First-principles data

crystal, space group, system, functional, calculated band gap [eV], expt.
Al2NP, P3m1, -, HSE06, 0.19, -
AuAlTe2, P-3m1, -, HSE06, 0.00, -
cubic SrF2, Fm-3m, -, GW (G0W0@PBE), 9.97, -
6H-SiC, -, -, HSE06, 2.95, "band gap = 3.0 eV (6H, indirect)"
cubic AlSb, -, "(111) biaxial strain, ε∥ = +3%, ε⊥ = 0", PBEsol, 0.75, "unstrained AlSb (zincblende, F-43m): band gap = 1.6 eV (0 K)"
zincblende AlP, -, -, PBE0, 3.09, band gap = 2.45 eV (300 K)
W3Ag, P2/m, "(010) biaxial strain, ε∥ = +3%, ε⊥ = 0", AM05, 0.00, -
wurtzite HgS, P63mc, on the lattice of CdS, mBJ, 0.75, unstrained HgS (P3121): band gap = 2.1 eV (red form)
AgCu11Al4, P-4m2, at 9 gigapascals, PBEsol+D3(BJ), 0.00, -
rutile VO2, -, [001]–[110] shear strain: +0.75%, PBE, 0.00, unstrained VO2 (P21/c): band gap = 0.7 eV (300 K)
CuPt-ordered GaP0.5As0.5, R3m, -, HSE06@PBE, 1.81, "GaP0.5As0.5 (alloy, F-43m): band gap = 2.05 eV"
ordered InSb0.5As0.5, F-43m, -, PBEsol, 0.00, "InSb0.5As0.5 (alloy, zinc blende, F-43m): band gap = 0.11 eV (film, 5 K, magneto-infrared transmission)"